Calculated properties

[PBEsol] monoclinic ordered Sc2S0.5Se2.5 in C2/m: energy of formation = -1.70 eV per atom
[r2SCAN] TiCo3Pt5 in Imm2, on the lattice of TiCo3Ni5: density of states within about 0.2 eV of the Fermi level = 0.785 states/eV per atom
[r2SCAN+D3(BJ)] C3Te2 in Cmce, at 8 GPa: volume = 15.8 Å³ per atom
[PBEsol+DMFT] B20 chromium monogermanide: computed band gap = 0.00 eV
[HSE12s] monoclinic C8H6N2S6 in P21/c, at 1 gigapascals: computed smallest direct gap = 1.278 eV
[HSE06] tetragonal CoRh4 in I4/m, lattice fixed to that of IrRh4: net moment = 0.84 μB per atom
[rVV10] orthorhombic fluorotribromomethane in Pnma, at 3 gigapascals: volume = 21.7 Å³ per atom
[PBEsol] tetragonal MnCu4ZnGaSn in P4/mmm: energy of formation = 0.03 eV per atom
[r2SCAN] tetragonal Nb2MoCu in P4/mmm: volume = 15.9 Å³ per atom
[DD-RSH-CAM] Rb3MnO4 in I-42m, on the lattice of K3MnO4: computed band gap = 6.09 eV
[AK13] rhombohedral CsYS2 in R-3m: mean electron mass = 0.79 electron masses
[mBEEF] rhombohedral rubidium niobate in R3m: volume = 14.3 Å³ per atom [experiment: RbNbO3 (P-1): volume 17.24 Å³/atom (diffraction)]
[PBEsol] hexagonal TiCu2Al in P63/mmc, under biaxial strain of +1.5% in the (0001) plane, other dimensions fixed: computed band gap = 0.00 eV
[r2SCAN] orthorhombic SrAu2B2 in Fddd: density = 9.680 g/cm³, mean distance to the nearest neighbour = 2.377 Å, lattice constant a = 5.957 Å, lattice constant b = 10.46 Å, lattice constant c = 11.08 Å, mean distance from the Au site to its 4 nearest neighbours = 2.219 Å
[MACE-MPA-0 (machine-learned potential)] tetragonal NbMnPd6 in P4/mmm: lowest optical phonon at the zone centre (negative if imaginary) = 88.95 cm⁻¹
[r2SCAN] orthorhombic LaYNi2Ge4 in Amm2, under biaxial strain of +1.5% in the (001) plane, other dimensions fixed: density of states within about 0.2 eV of the Fermi level = 0.434 states/eV per atom, energy relative to the unstrained cell = 5.232 meV/atom, mean in-plane stress, positive in tension = 3.083 GPa
[HSE06] tetragonal GeSc2Te4 in I-4m2: computed smallest direct gap = 0.825 eV
[r2SCAN+SOC] hexagonal Nb2SiC in P63/mmc: density of states within about 0.2 eV of the Fermi level = 0.323 states/eV per atom
[PBEsol+DMFT] trigonal BaMoAsO6 in P-31c: largest lasting moment of a d shell in the paramagnet = 0.775 μB, largest instantaneous moment of a d shell = 1.634 μB
[PET-OMat-S (machine-learned potential)] triclinic Ti4CoNi3 in P-1, ordering with P-1 symmetry, 50% of pairs unlike: volume = 13.6 Å³ per atom
[HSE06] In4Se3 in Pnnm, +3.6% shear strain between [010] and [001]: computed smallest direct gap = 0.741 eV, energy relative to the unstrained cell = 2.483 meV/atom, shear stress = 0.764 GPa [experiment: unstrained In4Se3 (Pnnm): band gap 0.62 eV (optical measurement)]
[HSE06+D3] rhombohedral silver(I) cyanide in R3m: lattice constant a = 6.319 Å, lattice constant c = 5.237 Å, density = 3.683 g/cm³, mean distance to the nearest neighbour = 1.447 Å, shortest distance from C to its first shell of neighbours = 1.159 Å, longest distance from C to its first shell of neighbours = 1.159 Å [experiment: a = 6.01, c = 5.27 Å (R3m), density 3.95 g/cm³ (given as specific gravity)]
[PBEsol] hexagonal CaZnSi in P63/mmc: volume = 20.4 Å³ per atom
[MACE-MPA-0 (machine-learned potential)] Nb8Ru3Zn in P4/mmm (remark: without LO-TO splitting): top optical phonon = 235 cm⁻¹